First-principles data

* cesium cadmium thallium chloride (CsCdTlCl6) (P312), -0.75% equibiaxial strain in (0001): r2SCAN50+SOC calculated smallest direct gap 6.543 eV
* magnesium mercury sulfide (Mg3HgS4) (P-43m), under biaxial strain of +3% in the (110) plane, other dimensions fixed: DD-r2SCANH+SOC calculated smallest direct gap 3.373 eV
* B5N3PAs (Imm2), +0.75% shear strain between [001] and [100]: BLYP calculated smallest direct gap 0.649 eV
* AlGe2Sb (I-42d), under biaxial strain of +1.6% in the (001) plane, other dimensions fixed: HISS calculated smallest direct gap 1.067 eV, energy relative to the unstrained cell 6.004 meV/atom, mean in-plane stress, positive in tension 2.227 GPa
* yttrium gallium selenide (YGaSe2) (Pm): HSE06 calculated smallest direct gap 1.044 eV, hole mass (harmonic mean over directions) 0.127 m_e
* AgBSe2 (Cc), at 4 GPa: r2SCAN0 calculated smallest direct gap 2.644 eV
* calcium scandium oxide (CaSc2O4) (Fd-3m): r2SCAN calculated smallest direct gap 4.547 eV
* Ca2PBr (R-3m): LDA calculated smallest direct gap 1.510 eV
* rutile GeO2 (P4_2/mnm): DD-r2SCANH calculated smallest direct gap 4.697 eV [experimental value: band gap 4.68 eV (rutile, 10 K, optical absorption)]
* Al4P3As (R3m), -1.5% biaxial strain in the (0001) plane, other dimensions held: RS-DDH calculated smallest direct gap 3.010 eV
* hexagonal GaInO3, +1.6% equibiaxial strain in (11-20): optPBE-vdW calculated smallest direct gap 1.394 eV [experimental value: unstrained GaInO3 (β-Ga2O3 type, C2/m): band gap 3.3 eV (approximate)]
* magnesium mercury zinc selenide (Mg2HgZn2Se5) (R3m): PBEsol calculated smallest direct gap 0.566 eV
* Ba2GeO4 (I4/mmm), uniaxial [001] strain of +1%: r2SCAN calculated smallest direct gap 3.506 eV
* magnesium cadmium zinc selenide (Mg2CdZnSe4) (Amm2): HSE06 calculated smallest direct gap 2.567 eV
* scheelite-type YAsO4 (I41/a): evGW@r2SCAN calculated smallest direct gap 7.793 eV
* gallium tantalum oxide (GaTaO4) (Cmmm), uniaxial [100] strain of +2%: GW (G₀W₀@PBE) calculated smallest direct gap 3.364 eV
* zinc thallium selenide (ZnTl2Se4) (P-42m): mBJ calculated smallest direct gap 0.754 eV
* Sn3GeS2Se6 (P3m1): r2SCANh calculated smallest direct gap 1.150 eV
* scandium aluminum nitride (ScAlN2) (P4/mmm), under 4.5 GPa pressure: LDA calculated smallest direct gap 0.470 eV
* TeSeO6 (R-3), +2.4% [0001] uniaxial strain, lateral dimensions fixed: AM05 calculated smallest direct gap 1.006 eV
* CdSiP2 (I-42d), uniaxial [100] strain of +0.5%: HSE06 calculated smallest direct gap 1.995 eV, energy relative to the unstrained cell 0.141 meV/atom, uniaxial stress, positive in tension 0.428 GPa [experimental value: unstrained CdSiP2 (chalcopyrite, I-42d): smallest direct gap 2.75 eV (300 K, electroreflectance)]
* Ag2CaGeS4 (I222): HSE06 calculated smallest direct gap 1.605 eV
* SnGeSi6 (Amm2): r2SCAN calculated smallest direct gap 0.622 eV
* Zr2N2O (I4/mmm), under biaxial strain of +1.6% in the (001) plane, other dimensions fixed: HSE06 calculated smallest direct gap 2.925 eV
* barium aluminum tantalum oxide (Ba2AlTaO6) (Fm-3m), under 10 GPa pressure: WC calculated smallest direct gap 3.677 eV
* Ga3AlSb4 (P-43m): CAM-B3LYP calculated smallest direct gap 3.056 eV
* magnesium zinc oxide (MgZn2O3) (P3m1), +1.5% equibiaxial strain in (0001): r2SCAN calculated smallest direct gap 1.733 eV [experimental value: MgZn2O3 (alloy, P63mc): band gap 3.99 eV (film, optical transmission)]
* Sr2Ga2Al2TeS7 (Cm), -2.4% uniaxial strain along [100]: r2SCAN0 calculated smallest direct gap 4.723 eV
* wurtzite GaN, under biaxial strain of +3% in the (10-10) plane, other dimensions fixed: HSE06 calculated smallest direct gap 2.661 eV, energy relative to the unstrained cell 28.91 meV/atom, mean in-plane stress, positive in tension 12.75 GPa [experimental value: unstrained GaN (wurtzite, P63mc): band gap 3.4 eV (optical)]
* Sn2TiS2Se4 (P-3m1), -1.5% biaxial strain in the (0001) plane: HSE06+D3(BJ) calculated smallest direct gap 0.676 eV, energy relative to the unstrained cell 5.370 meV/atom, mean in-plane stress, positive in tension -2.531 GPa
* magnesium cadmium zinc telluride (Mg2CdZn2Te5) (I-4m2): r2SCAN calculated smallest direct gap 1.889 eV
* cesium scandium cadmium iodide (CsScCdI6) (P312): LDA calculated smallest direct gap 1.994 eV